{"compound": "Ge2Te3", "space_group": "No. 12", "method": "DFT-r2SCAN", "V/N [Å^3/atom]": 38.2}
{"compound": "DyBiSe3", "space_group": "No. 62", "method": "r2SCAN+rVV10", "V/N [Å^3/atom]": 26.1}
{"compound": "Ca2SnSe4", "space_group": "No. 62", "method": "DFT-r2SCAN", "V/N [Å^3/atom]": 30.6}
{"compound": "SrPdSi", "space_group": "No. 198", "method": "DFT-r2SCAN", "V/N [Å^3/atom]": 23.2}
{"compound": "ordered W0.75Mo0.25S2", "space_group": "No. 187", "method": "r2SCAN+D4", "V/N [Å^3/atom]": 18.2}
{"compound": "Mg14HgFeSi8O32", "space_group": "No. 2", "method": "r2SCANh", "V/N [Å^3/atom]": 10.5}
{"compound": "CdGeN2", "space_group": "No. 33", "method": "DFT-HSE06", "V/N [Å^3/atom]": 13.1}
{"compound": "In10Sn6S21", "space_group": "No. 1", "method": "DFT-r2SCAN", "V/N [Å^3/atom]": 23.2}
{"compound": "RhPd2", "space_group": "No. 164", "method": "DFT-r2SCAN", "V/N [Å^3/atom]": 14.7}
{"compound": "Nd8NiCr7O24", "space_group": "No. 2", "method": "r2SCAN+U", "V/N [Å^3/atom]": 11.6}
{"compound": "neodymium orthoferrite (NdFeO3)", "method": "r2SCAN+U+rVV10", "V/N [Å^3/atom]": 11.8, "experiment": "volume = 11.82 Å³/atom (293 K, diffraction)"}
{"compound": "ordered InSe0.5S0.5", "space_group": "No. 160", "method": "r2SCAN+rVV10", "V/N [Å^3/atom]": 27.9}
{"compound": "CsCl-type CsAu", "space_group": "Pm-3m", "method": "DFT-r2SCAN", "V/N [Å^3/atom]": 39.0, "experiment": "volume = 38.71 Å³/atom (diffraction)"}
{"compound": "CaB2C6", "space_group": "No. 65", "method": "DFT-r2SCAN", "V/N [Å^3/atom]": 11.5}
{"compound": "hcp Sc", "space_group": "P63/mmc", "system": "no spin", "method": "r2SCAN+rVV10", "V/N [Å^3/atom]": 24.7, "experiment": "Sc (P63/mmc): volume = 24.97 Å³/atom (diffraction)"}
{"compound": "ScFe10Si2", "space_group": "No. 71", "method": "DFT-r2SCAN", "V/N [Å^3/atom]": 12.5}
{"compound": "Li2AgIn", "space_group": "No. 216", "method": "DFT-r2SCAN", "V/N [Å^3/atom]": 17.5, "experiment": "volume = 17.74 Å³/atom (diffraction)"}
{"compound": "RaSm2W4O16", "space_group": "No. 15", "method": "DFT-HSE06", "V/N [Å^3/atom]": 14.7}
{"compound": "orthorhombic CaZrO3", "method": "r2SCANh", "V/N [Å^3/atom]": 12.8, "experiment": "volume = 12.87 Å³/atom (diffraction)"}
{"compound": "CaV2O6", "space_group": "No. 62", "method": "DFT-r2SCAN", "V/N [Å^3/atom]": 11.6}
{"compound": "Mn3Os2Si3", "space_group": "No. 193", "method": "DFT-r2SCAN", "V/N [Å^3/atom]": 13.8}
{"compound": "TlSr8Al11O24Se2", "space_group": "No. 81", "method": "DFT-HSE06", "V/N [Å^3/atom]": 17.9}
{"compound": "Ho8Cr7MoO32", "space_group": "I222", "method": "r2SCAN+U", "V/N [Å^3/atom]": 13.1}
{"compound": "Ba4Bi2O", "space_group": "I4/mmm", "method": "r2SCAN+rVV10", "V/N [Å^3/atom]": 36.9}
{"compound": "Ba2Ga3Ge", "space_group": "No. 25", "method": "r2SCAN+rVV10", "V/N [Å^3/atom]": 27.9}
{"compound": "PbO", "space_group": "No. 63", "method": "r2SCAN+rVV10", "V/N [Å^3/atom]": 19.1, "experiment": "PbO (P4/nmm): volume = 19.63 Å³/atom (78 K, diffraction)"}
{"compound": "CsTe4Se2", "space_group": "No. 1", "method": "r2SCAN+rVV10", "V/N [Å^3/atom]": 37.5}
{"compound": "TaSi2", "space_group": "No. 139", "method": "DFT-r2SCAN", "V/N [Å^3/atom]": 14.5, "experiment": "TaSi2 (P6422): volume = 14.47 Å³/atom (diffraction)"}
{"compound": "Mg13Pt2", "space_group": "P-1", "method": "DFT-r2SCAN", "V/N [Å^3/atom]": 21.0}
{"compound": "CsCuMgS2", "space_group": "No. 119", "method": "DFT-HSE06", "V/N [Å^3/atom]": 24.0}
{"compound": "BaAlF5", "space_group": "No. 19", "method": "DFT-r2SCAN", "V/N [Å^3/atom]": 13.4, "experiment": "volume = 13.55 Å³/atom (diffraction)"}
{"compound": "SrSiO3", "space_group": "Pm-3m", "method": "r2SCAN+rVV10", "V/N [Å^3/atom]": 9.7, "experiment": "SrSiO3 (C2/c): volume = 14.92 Å³/atom (293 K, diffraction)"}